First-principles data

- In2 N1 Ti2 (R-3m, no. 166): AM05 volume 16 Å³/atom
- Ba1 Ga1 Zn1 (C2/m, no. 12): HISS (remark: doubtful: it relaxed to a cell whose proportions differ from the given one's by over 8%) volume 27 Å³/atom
- Ge1 P1 Sb1 Zn1 (Cc, no. 9): r2SCAN volume 24 Å³/atom
- Al1 Ba2 Nb1 O6 (Fm-3m, no. 225), +2% axial strain in the [111] direction: M06-SX calculated smallest direct gap 4.981 eV
- CaLi2 (Fd-3m): PBEsol volume 27 Å³/atom [lab value: volume 28.94 Å³/atom (diffraction)]
- Co2NiAl2 (R3m): PBEsol density of states within about 0.2 eV of the Fermi level 0.928 states/eV per atom, spin polarisation near the Fermi level -54.07 %, shear modulus (Hill average) 78.53 GPa, Young's modulus (Hill average) 206.1 GPa, elastic constant C11 338.8 GPa, elastic constant C12 128.2 GPa
- ordered Cs₀.₅Rb₀.₅CaSb (P4mm, no. 99): v2-sregTM calculated smallest direct gap 1.816 eV
- Ir1 Si1 Ta1 (F-43m, no. 216), -4.5% axial strain in the [111] direction: PET-MAD-S 1.6 (machine-learned potential) energy relative to the unstrained cell 32.72 meV/atom, uniaxial stress, positive in tension -13.64 GPa
- Ac2 Te6 Tl3 Y1 (C2/m, no. 12): HSE06 volume 39 Å³/atom
- Cs2H2FI3 (Fmm2): PET-MAD-S 1.6+D3(BJ) (machine-learned potential) lowest optical phonon at the zone centre (negative if imaginary) -36.77 cm⁻¹
- Al1 Br1 Cs2 F5 Na1 (I4mm, no. 107): r2SCAN volume 21 Å³/atom
- Al1 Mo2 Ti1 (F-43m, no. 216): HSE06 density of states within about 0.2 eV of the Fermi level 0.852 states/eV per atom, mean Fermi velocity 3.078 10⁵ m/s